| compound | space group | system | lab value | method | remark | highest zone-center phonon [cm⁻¹] |
|---|---|---|---|---|---|---|
| rock-salt NbC | Fm-3m | - | zone-centre TO phonon 17 THz (zone-centre optical mode, TO and LO not distinguished) | SCAN | without LO-TO splitting | 491 |
| fluorite-type CoSi2 | Fm-3m | -2% (001) biaxial strain | - | r²SCAN | without LO-TO splitting | 366 |
| AlN | Fm-3m | - | AlN (F-43m): highest zone-centre phonon 646 cm⁻¹ (film, infrared spectroscopic ellipsometry) | PBE | without LO-TO splitting | 443 |
| InGaZnO4 | R3m | - | - | PBEsol | without LO-TO splitting | 625 |
| LiAgB2Si2 | P-3m1 | - | - | PBE | without LO-TO splitting | 797 |
| ScGaAl2N4 | Cm | - | - | PBEsol | without LO-TO splitting | 706 |
| SnGeO4 | Cmmm | +2.4% uniaxial strain along [010] | - | PBE | without LO-TO splitting | 721 |
| Ti4Cu5Ni | P4/mmm | - | - | MACE-MPA-0 (machine-learned potential) | without LO-TO splitting | 238 |
| Ga2AsCl | Pmn21 | +1% (001) biaxial strain | - | PBEsol | without LO-TO splitting | 289 |
| BaLaGaO4 | I4mm | under uniaxial strain of +3% in the [001] direction, other dimensions fixed | - | PBE | without LO-TO splitting | 539 |
| Ta3Zr2CrN6 | P3m1 | - | - | PET-OMat-S (machine-learned potential) | without LO-TO splitting | 612 |
| Al4P3As | Amm2 | - | - | PBE | without LO-TO splitting | 418 |